DFT results

chalcopyrite As₂BeSi (I-42d, #122)
functional: DFT-r2SCAN
volume: 19.0 Å³/atom

GePdSiZr (Pmn2₁, #31)
functional: AM05
volume: 16.1 Å³/atom

BBeSi (F-43m, #216)
functional: DFT-HSE06
volume: 9.7 Å³/atom

AgSbSn (F-43m, #216)
functional: PBEsol+D3
volume: 24.7 Å³/atom

Br₆CsFr₂K₃ (C2/m, #12)
functional: DFT-r2SCAN
volume: 43.0 Å³/atom

Li₂STe₃Tl₂ (C2, #5)
functional: rev-vdW-DF2
volume: 31.7 Å³/atom

AlSiYZn₂ (Imm2, #44)
functional: optB86b-vdW
volume: 17.6 Å³/atom

Ta4WRu (P4/mmm)
functional: rMS-RPBEl
volume: 16.7 Å³/atom

Ta₅V (Cmmm, #65), biaxially strained by +2.25% in the (010) plane
functional: DFT-r2SCAN
volume: 17.6 Å³/atom

InNaS₂ (R-3m, #166)
functional: PET-OMat-S (machine-learned potential)
volume: 21.6 Å³/atom
lab value: volume 20.76 Å³/atom (diffraction)

HfMg₂O₄ (Fd-3m, #227), at 16 GPa
functional: DFT-r2SCAN
volume: 10.4 Å³/atom

antifluorite rubidium oxide (Fm-3m, #225)
functional: DFT-r2SCAN
volume: 25.7 Å³/atom
lab value: volume 25.52 Å³/atom (diffraction)

LaIrBiO6 (P312)
functional: DFT-PBEsol
volume: 14.6 Å³/atom

barium thioaluminate (BaAl₂S₄) (Ama2, #40)
functional: DFT-PBEsol
volume: 25.6 Å³/atom

AgCl₂Cs (R-3m, #166)
functional: DFT-HSE06
volume: 50.0 Å³/atom
lab value: AgCl2Cs (Cmcm): volume 29.84 Å³/atom (diffraction)

BaCaSn₂Zn₂ (P-3m1, #164)
functional: r²SCAN+SOC
volume: 27.9 Å³/atom